When Ba2 O6 Pb1 Sn1 (No. 123) ((100) plane strained biaxially by -2%) is calculated with GGA-PBEsol, the volume is 14.4 Å³ per atom.

We ran optB86b-vdW on Cd2 Hg1 S2 Se1 (No. 156) ((0001) plane strained biaxially by +0.8%) and found that its volume is 27.1 Å³ per atom.

We ran revPBE on Al1 Cu2 Ga1 O4 (No. 164) and found that its volume is 11.2 Å³ per atom.

When ordered AlSe0.75S0.25 (No. 156) is calculated with PBE+D3(BJ), the volume is 23.8 Å³ per atom.

We ran PET-OMat-S (machine-learned potential) on Fe5PtNi4 (P4/mmm) and found that its volume is 11.8 Å³ per atom.

We ran PBE+D3+SOC on Br2 Cd1 (No. 186) and found that its volume is 29.1 Å³ per atom.

When WPtPd (Imm2) (-2.4% biaxial strain in the (001) plane) is calculated with GGA-PBEsol, the volume is 14.3 Å³ per atom.

When GeSi3O8 (Cmmm) is calculated with PET-OMat-S (machine-learned potential), the volume is 8.5 Å³ per atom.

We ran r²SCAN on Ge4 N8 Si1 Sn1 (No. 160) and found that its volume is 10.2 Å³ per atom.

When C2 In2 Sr3 Zr3 (No. 115) is calculated with r²SCAN, the volume is 23.9 Å³ per atom.

When Co2Cu (P-3m1) (-1.5% biaxial strain in the (0001) plane) is calculated with MEAM (force field), the volume is 11.2 Å³ per atom.

We ran GGA-PBE on Ba1 Cr1 Sb2 (No. 139) (uniaxial [100] strain of -1.2%) and found that its volume is 30.1 Å³ per atom.

When Fe1 Sb2 Sc3 Y3 (No. 38) (uniaxial [010] strain of -1%) is calculated with r²SCAN, the volume is 24.3 Å³ per atom.

We ran GGA-PBEsol on B2 TiRu (No. 221) and found that its volume is 14.1 Å³ per atom. In experiments on it, the volume is 14.47 Å³/atom (diffraction).

When Au1 Cs3 Se1 (No. 194) is calculated with GGA-PBEsol, the volume is 52.5 Å³ per atom.

When Cr4 Mg1 S8 (No. 160) (uniaxial [11-20] strain of +1.5%) is calculated with GGA-PBE, the volume is 18.4 Å³ per atom.